{"formula": "Hf2Zr2O", "sg": "P4/mmm", "xc": "Meep, on r2SCAN", "wire grid polarizer contrast ratio at 365 nm [dB]": 23.7, "WGP transmittance at 365 nm [%]": 66}
{"formula": "Y2SiTe", "sg": "R-3m", "case": "temperature: 300, mass of: Si, mass: 75.0", "xc": "Boltzmann equation in the hybrid HSE06, with Si's mass set to 75", "average phonon linewidth-to-frequency ratio at 300 K from the HSE06 Boltzmann transport equation with the mass of one element altered [%]": 0.50, "off-diagonal share of the phonon thermal conductivity at 300 K in an HSE06 BTE calculation with the mass of one atomic species changed [%]": 0.64, "4ph share of the total scattering rate of heat-carrying phonons at 300 K (HSE06 phonon BTE, mass substitution on one element) [%]": 11.3, "phonon mean free path at 50% cumulative lattice thermal conductivity at 300 K (BTE, HSE06, one element's mass changed) [nm]": 31.6}
{"formula": "Sc3Ru3BP2", "sg": "P-62m", "xc": "r²SCAN", "net spin moment [μB/atom]": 0.00}
{"formula": "beta-VTeO4", "xc": "r²SCAN", "atomic volume [Å³ per atom]": 13.5, "experiment": "volume = 12.78 Å³/atom (diffraction)"}
{"formula": "Ni3In", "sg": "Pm-3m", "xc": "Meep, on r2SCAN", "wire grid polarizer contrast ratio at 193 nm [dB]": 16.6, "WGP transmittance at 193 nm [%]": 27}
{"formula": "rock-salt dysprosium antimonide", "xc": "r²SCAN", "atomic volume [Å³ per atom]": 29.6, "experiment": "volume = 29.12 Å³/atom (diffraction)"}
{"formula": "La2NiP2", "sg": "P6_3/mmc", "xc": "r²SCAN", "E_form [eV/atom]": -1.47}
{"formula": "Sc4HfN4", "sg": "R-3m", "xc": "r²SCAN", "majority-minus-minority spin polarisation of the current [%]": 0.00, "ωp,min over all directions [eV]": 1.80, "largest plasma energy ħω_p along any direction [eV]": 4.20, "ρ0λ [10⁻¹⁶ Ω m²]": 16.7, "resistivity times electron mean free path along the axis where the product is smallest [10⁻¹⁶ Ω m²]": 12.4, "resistivity times electron mean free path along the axis where the product is largest [10⁻¹⁶ Ω m²]": 55.7}
{"formula": "ordered Cd0.8Zn0.2Se", "sg": "I-4", "xc": "HSE", "calculated Eg^dir [eV]": 1.62, "calculated band gap including spin-orbit coupling [eV]": 1.48}
{"formula": "CoPt8", "sg": "I4/mmm", "xc": "GGA-PBEsol", "mean current spin polarization ⟨P⟩ (e-ph scattering only) [%]": 41, "phonon-limited current spin polarization P, maximized over direction [%]": 42, "magnitude of the mean phonon-limited current spin polarization [%]": 41, "lowest principal resistivity ρ_min at 300 K (phonon scattering only) [μΩ-cm]": 9.37}
{"formula": "LuCu4Be", "sg": "P-6m2", "xc": "r²SCAN", "elastic shear modulus [GPa]": 48, "elastic modulus [GPa]": 127}
{"formula": "Sc3TaN4", "sg": "P63/mmc", "case": "(10-12) surface", "xc": "r²SCAN", "vacuum work function [eV]": 3.09}
{"formula": "La3BiO6", "sg": "I2_13", "xc": "r²SCAN", "E_form [eV/atom]": -3.06}
{"formula": "Cu2SnTe2S", "sg": "Imm2", "xc": "r²SCAN", "compression modulus [GPa]": 58}
{"formula": "CaAl2Si6O16", "sg": "P1", "xc": "r²SCAN", "E_form [eV/atom]": -3.10, "experiment": "CaAl2Si6O16 (phase not stated): formation enthalpy = -1828 kcal/mol, or -3.171 eV/atom (298 K)"}
{"formula": "dicalcium manganate", "sg": "I4/mmm", "xc": "r2SCAN+DMFT at 600 K with no U on the anions", "photon energy at α = 5 × 10⁴ cm⁻¹ for an insulator in DMFT [eV]": 2.0, "α_sol (200 nm insulator film, DMFT) [%]": 39, "DMFT-calculated linear absorption coefficient for 633 nm light [per μm]": 3.1, "DMFT-calculated reflectivity R at λ = 633 nm [%]": 22, "paramagnetic gap from the DMFT optics calculation [eV]": 1.2}